BaFe2O6Zr (P4/mmm)
functional: r²SCAN
mean atomic volume: 11.4 Å3/atom

Al2NP (R3m), -0.8% strain applied along the [1-100] axis
functional: GGA-PBEsol
mean atomic volume: 14.9 Å3/atom

O4PaY (I4_1/amd), (001)-plane biaxial strain: +1.5%
functional: r²SCAN
mean atomic volume: 13.1 Å3/atom

TaNSe (P21/c)
functional: LDA
mean atomic volume: 14.1 Å3/atom

HfRh3 (Pm-3m), at 8 GPa
functional: SCAN
mean atomic volume: 14.2 Å3/atom
measured: HfRh3 (Pm-3m) at ambient pressure: volume 14.96 Å³/atom (diffraction)

Ge2O6TiZr (Pmm2)
functional: GGA-PBE
mean atomic volume: 13.9 Å3/atom

Ba3Si2 (P4_32_12)
functional: SevenNet-l3i5 (machine-learned potential)
mean atomic volume: 34.3 Å3/atom

Ba2Cu3O8Y (P4/mmm), P = 2 GPa
functional: GGA-PBEsol
mean atomic volume: 11.9 Å3/atom

Cu2ScTi (P4/mmm)
functional: MACE-MPA-0 (machine-learned potential)
mean atomic volume: 16.0 Å3/atom

ordered Ta0.25Nb0.75Se2 (Cmmm)
functional: MACE-MPA-0 (machine-learned potential)
mean atomic volume: 23.7 Å3/atom

marcasite ruthenium diphosphide, +3% strain applied along the [100] axis
functional: r²SCAN
mean atomic volume: 14.8 Å3/atom
measured: unstrained RuP2 (Pnnm): volume 14.42 Å³/atom (diffraction)

thortveitite-type manganese pyrophosphate, (100)-plane biaxial strain: -0.5%
functional: AM05
mean atomic volume: 11.3 Å3/atom
measured: unstrained Mn2P2O7 (C2/m): volume 11.45 Å³/atom (diffraction)